wurtzite cadmium(II) selenide in No. 186 | revTPSS | elastic constant C$_{33}$: 73.2 GPa | elastic constant C$_{44}$: 11.8 GPa | elastic constant C$_{66}$: 12.9 GPa; vs observed: C33 = 84.51 GPa (single crystal, 300 K), C44 = 13 GPa, C66 = 14.45 GPa (single crystal, 298 K)